Computed values

Task: estimate the r2SCAN result for ordered In0.5Ga0.5HfNCl (P-3).
Answer: bulk modulus 34 GPa

Task: estimate the r2SCAN result for CaGaO(BO3) (Ccc2).
Answer: bulk modulus 88 GPa

Task: estimate the HSE06 result for Li5SbO5 (C2/m).
Answer: theoretical electronic band gap 4.9 eV

Q: What does r2SCAN give for YCu2ScO4 (R-3m)?
A: The density is 4.80 g/cm^3, the formation energy with respect to competing phases is 60 meV atom⁻¹ and the cohesion energy is 5.95 eV/atom.

Task: estimate the PBEsol result for silica (C2/c).
Answer: enthalpy of formation -2.8 eV/atom
Experimentally, SiO2 (P3221) has a formation enthalpy of -910.6 kJ/mol (298.15 K, CODATA key value).

Q: What does r2SCAN give for Zn6MgCa3N6F2 (R3m)?
A: The density is 5.03 g/cm^3, the formation energy with respect to competing phases is 45 meV atom⁻¹ and the cohesion energy is 3.69 eV/atom.

Q: What does r2SCAN give for Po2Te (C2)?
A: The density is 8.03 g/cm^3, the formation energy with respect to competing phases is -15 meV atom⁻¹ and the cohesion energy is 2.24 eV/atom.

Q: What does r2SCAN give for AlCu3S4 (I-42m)?
A: The V/N is 18 Å³/atom.

Q: What does HSE06 give for Al4ZnP4S (R3m)?
A: The V/N is 20 Å³/atom.

Task: estimate the DD-RSH-CAM with spin-orbit coupling result for cubic double perovskite strontium aluminum tantalate.
Answer: theoretical electronic band gap 6.5 eV

Task: estimate the r2SCAN+U result for NiSrBa3O5 (P4/nmm).
Answer: net magnetic moment μ 0.0 Bohr magnetons per atom

Q: What does HSE06 give for Be4Si11H21 (P-1)?
A: The theoretical smallest valence-to-conduction band separation at the same k-point is 3.14 eV.

Task: estimate the HSE06 result for RuSeS (P2_13).
Answer: enthalpy of formation -0.7 eV/atom

Task: estimate the Meep, on r2SCAN result for Ta4SiAs3 (Pmm2).
Answer: contrast for dense lines and spaces on the mask 95.2 % and reticle-induced offset in best focus between two pitches 5.4 nm

Q: What does HSE06 give for Mn3GeO8 (C2/m)?
A: The enthalpy of formation is -1.6 eV/atom.

Task: estimate the r2SCAN+U result for K2ZnV2O7 (P42/mnm).
Answer: theoretical electronic band gap 3.6 eV